{"compound": "trigonal N2SeTi2", "space_group": "P-3m1", "method": "r²SCAN", "ΔHf [eV atom⁻¹]": -1.53}
{"compound": "Ti3C2N", "space_group": "P-3m1", "method": "GFN1-xTB (tight binding)", "remark": "without LO-TO splitting", "highest phonon wavenumber at q = 0 (without LO–TO splitting) [1/cm]": 558}
{"compound": "monoclinic S3Se3VW2", "space_group": "Cm", "method": "rev-vdW-DF2", "remark": "doubtful: it includes the strain energy of another functional's geometry", "ΔHf [eV atom⁻¹]": -0.79}
{"compound": "TiZr4", "space_group": "R-3m", "method": "r²SCAN", "out-of-plane (c-axis) ρλ product [10⁻¹⁶ Ω m²]": 8.499}
{"compound": "cubic CuIr2Ru", "space_group": "Fm-3m", "method": "LDA", "near-Fermi-level density of states (DOS, window half-width ≈ 0.2 eV) [states/eV per atom]": 1.608, "Fermi velocity averaged over the Fermi surface [10⁵ m/s]": 2.047, "DOS spin polarization near EF [%]": -2.27, "largest atomic spin magnetic moment [μ_B]": 0.387}
{"compound": "TaWSe2Te2", "space_group": "P-6m2", "method": "r2SCAN+rVV10", "ΔHf [eV atom⁻¹]": -0.42}
{"compound": "cubic MoV3", "space_group": "Fm-3m", "method": "PET-OMAD-S (machine-learned potential)", "transverse wave speed cT in a polycrystalline solid [km/s]": 1.808, "Debye temperature from elastic constants [K]": 257.4}
{"compound": "monoclinic Be2Hg2S3Se", "space_group": "Pm", "method": "optPBE-vdW", "transverse wave speed cT in a polycrystalline solid [km/s]": 2.146, "Debye temperature from elastic constants [K]": 259.5}
{"compound": "PtCd5", "space_group": "P-62m", "method": "PET-OMat-S (machine-learned potential)", "ΔHf [eV atom⁻¹]": -0.12}
{"compound": "tetragonal Cl4Fr2I2Mn", "space_group": "I4/mmm", "system": "-1% biaxial strain in the (001) plane", "method": "optB88-vdW+U", "magnetic moment per atom [μB per atom]": 0.34}
{"compound": "In2Al3As3P2", "space_group": "R3m", "system": "-0.5% biaxial strain in the (0001) plane", "method": "GGA-PBEsol", "remark": "without LO-TO splitting", "highest phonon wavenumber at q = 0 (without LO–TO splitting) [1/cm]": 443}
{"compound": "tetragonal NTi2Zr2", "space_group": "P4/mmm", "method": "optPBE-vdW", "near-Fermi-level density of states (DOS, window half-width ≈ 0.4 eV) [states/eV per atom]": 0.990}
{"compound": "ZrN", "space_group": "P-62m", "method": "r2SCAN-L", "near-Fermi-level density of states (DOS, window half-width ≈ 0.2 eV) [states/eV per atom]": 0.692}
{"compound": "trigonal CdHgSe4Zn2", "space_group": "P3m1", "method": "Stillinger-Weber (force field)", "softest optical mode frequency at q = 0 (negative if unstable) [1/cm]": 41.19}
{"compound": "C15 NbCr2", "space_group": "Fd-3m", "system": "+0.8% uniaxial strain along [001]", "method": "HISS+SOC", "mean atomic volume [Å³ per atom]": 13.4, "experiment": "unstrained NbCr2 (Fd-3m): volume = 14.13 Å³/atom (diffraction)"}
{"compound": "monoclinic HfSi2W", "space_group": "P21/m", "method": "GGA-PBEsol", "mean atomic volume [Å³ per atom]": 15.3}
{"compound": "monoclinic Cs2F6LiNa3", "space_group": "C2", "method": "r2SCAN+D3(BJ)-ATM", "ΔHf [eV atom⁻¹]": -2.95}
{"compound": "rhombohedral SSe5Sn3", "space_group": "R3", "method": "r2SCAN+D3(BJ)", "mean atomic volume [Å³ per atom]": 25.8}
{"compound": "MgZn3Se4", "space_group": "Pm", "method": "r2SCAN+D3(BJ)-ATM", "ΔHf [eV atom⁻¹]": -0.98}
{"compound": "chalcopyrite BCuSe2", "method": "WC", "calculated direct band gap [eV]": 1.376}
{"compound": "monoclinic Pt5Ta", "space_group": "P2/m", "method": "WC", "calculated band gap Eg [eV]": 0.00}
{"compound": "FeSi2", "space_group": "P4/mmm", "system": "-2% uniaxial strain along [001]", "method": "PET-OMat-S (machine-learned potential)", "softest optical mode frequency at q = 0 (negative if unstable) [1/cm]": 219.9}
{"compound": "tetragonal Al4NiPt", "space_group": "P4/mmm", "method": "HSE06", "calculated band gap Eg [eV]": 0.00}
{"compound": "orthorhombic CGe3Si2Sn2", "space_group": "Amm2", "system": "at 8 GPa", "method": "LDA", "softest optical mode frequency at q = 0 (negative if unstable) [1/cm]": 32.01}